Calculated properties

With PBE, we obtain for ZrGeO4 (space group I-4m2) a computed E_g (direct) of 3.629 eV.
With PBE, we obtain for Cd2B2O5 (space group P-1) (+1% biaxial strain in the (010) plane) a conduction-band effective mass of 0.43 m_e.
Calculations on a 2D slab of Y₂Te₂S with PBE yield an electron affinity of 4.96 eV.
With LDA, we obtain for ordered KTa₀.₅Nb₀.₅O₃ (space group P4/mmm, No. 123) an atomic volume of 12.3 Å3/atom.
Calculations on rock-salt ZrN (space group Fm-3m) with r2SCAN yield an atomic volume of 12.0 Å3/atom. Experimentally, it has a volume of 11.99 Å³/atom (diffraction).
With PET-MAD-S 1.6 (machine-learned potential), we obtain for ordered Mg₁.₅Cd₁.₅Sb₂ (space group P4̄2m, No. 111) an atomic volume of 29.9 Å3/atom.
With GLLB-SC, we obtain for lead bromide (space group R3̄m, No. 166) (remark: doubtful) a harmonic mean of the directional hole effective masses of 1.056 m_e.
Calculations on In₂AlSb₃ (space group I4̄m2, No. 119) with PBEsol yield a VRH shear modulus G of 23.58 GPa, a polycrystalline Young's modulus (Hill) of 60.54 GPa, a C11 of 82.77 GPa, a C12 of 21.73 GPa and a C13 of 35.85 GPa.
Calculations on a 2D slab of zirconium triselenide (+0.8% biaxial strain in its plane) with optB86b-vdW yield a computed band gap of 0.46 eV.
With MACE-MPA-0 (machine-learned potential), we obtain for delafossite copper indium oxide an atomic volume of 14.4 Å3/atom. Experiment gives CuInO2 (R-3m) a volume of 13.60 Å³/atom (diffraction).
With r2SCAN, we obtain for selenium (space group C2/m, No. 12) a Fermi velocity averaged over the Fermi surface of 5.967 10⁵ m/s.
Calculations on delta-tantalum nitride with LDA yield a DOS within ~0.2 eV of E_F of 0.384 states/eV per atom and a Fermi velocity averaged over the Fermi surface of 9.836 10⁵ m/s.
With HSE06@PBE, we obtain for a 2D slab of ordered W₀.₅Mo₀.₅Se₂ a computed E_g (direct) of 1.997 eV.
With PBEsol, we obtain for cubic barium zirconate (started as Amm2) an atomic volume of 14.6 Å3/atom. When it is measured, the volume is 14.73 Å³/atom (diffraction).
Calculations on monoclinic hafnium oxide (+1.5% biaxial strain in the (001) plane) with PBEsol yield a longest Hf–X distance (X = first-shell neighbor) of 2.244 Å and an out-of-plane strain normal to (001) of -1.303 %.
With PBEsol, we obtain for CSi₂ (space group P3m1, No. 156) a DOS within ~0.2 eV of E_F of 0.207 states/eV per atom.
With HSE06@PBE, we obtain for alpha-cristobalite silica (space group P4₁2₁2, No. 92) a computed E_g (direct) of 7.330 eV. Measurements on SiO2 (P42/mnm) find an optical gap of 8.75 eV (single crystal, 290 K, optical absorption threshold).
Calculations on Li₂GeMoO₆ (space group R3̄, No. 148) (at 2 GPa) with rSCAN yield a harmonic mean of the directional hole effective masses of 1.944 m_e.
With optB86b-vdW, we obtain for TiSnS₂Se₂ (space group P3m1, No. 156) (remark: doubtful: the gap is so narrow that the bands may be crossed or inverted) a computed E_g (direct) of 0.254 eV.
With PBEsol, we obtain for ordered Zr₀.₅Ti₀.₅O₂ (space group P4̄m2, No. 115) (at 5 GPa) an atomic volume of 10.1 Å3/atom.
Calculations on Y₂PCl₃ (space group P4/mmm, No. 123) (-4.5% biaxial strain in the (100) plane) with PET-MAD-S 1.6 (machine-learned potential) yield an atomic volume of 24.9 Å3/atom.
With MACE-MPA-0 (machine-learned potential), we obtain for CoAu₂AgSn₄ (space group P2/m, No. 10) (-1% uniaxial strain along [010]) a strain-induced change in total energy of 0.377 meV per atom and a uniaxial stress (+ tensile, − compressive) of -0.547 GPa.
With PBE, we obtain for GaAlNAs (space group Pmm2, No. 25) a mass per unit volume of 4.657 g cm⁻³, a mean nearest-neighbour (NN) spacing of 2.115 Å, a cell length a of 3.533 Å, a unit-cell edge length b of 3.671 Å, a c lattice constant of 5.104 Å and a mean As-site bond distance (CN = 4) of 2.398 Å.
Calculations on LuTa3O9 (space group P21/m) (-0.75% biaxial strain in the (100) plane) with r2SCAN yield a longest Lu–X distance (X = first-shell neighbor) of 2.489 Å and an out-of-plane strain normal to (100) of 0.513 %.